HSE06 fit to orders predicts that AgSnF6 (space group No. 2) (transition: either) has a HSE06 Weiss constant from a fit to ordered spin states of -4 K. When CaIrO3 (Cmcm) is measured, the saturation moment per atom is 0.008 μB (polycrystal, 5 K, SQUID magnetometry). HSE06 hybrid DFT predicts that post-perovskite CaIrO3 (remark: the magnetic order is undecided) has a largest atom-resolved magnetic moment of 0.48 μB and a μ_0M_s of 0.00 T. r2SCAN+U predicts that NiTiTeO6 (space group P42nm) has a shear elastic modulus of 97 GPa and an E-modulus of 251 GPa. PBEsol+DMFT at 600 K with a fixed double counting, paramagnetic predicts that antiperovskite Ti3InC (space group Pm-3m) (double counting: fixed, bands: pbesol, kelvin: 600) has a DMFT-calculated electronic gap of the paramagnet of 0.0 eV, a DMFT quasiparticle mass enhancement m*/m_b of 1.26, a coefficient of the T-linear electronic heat capacity per formula unit in DMFT of 10.1 mJ/(mol K²), a max. long-lived local moment m_z (DMFT, PM phase) of 0.17 μB and a largest equal-time local moment ⟨m_z²⟩^(1/2) from dynamical mean-field theory (DMFT) of 1.61 μB. diffusion Monte Carlo on cohesion (with LDA's fixed nodes, against r2SCAN+rVV10) predicts that C12TeF10 (space group No. 4) has a ΔE_coh (DMC − DFT) of -0.11 eV/atom. HSE06 hybrid DFT gives alpha-ScO(OH) a calculated min. direct gap of 6.62 eV. r2SCAN meta-GGA gives MgNi3H6 (space group No. 146) a ρ_calc of 5.08 g/cm^3, an energy above the convex hull of competing phases of 29 meV/atom, a cohesive energy (E_coh) of 3.07 eV/atom and a density of states at the Fermi level of 0.23 per eV per atom. G0W0 with spin-orbit coupling gives Cd2Si2SbP3 (space group C2) a calculated electronic band gap of 1.5 eV.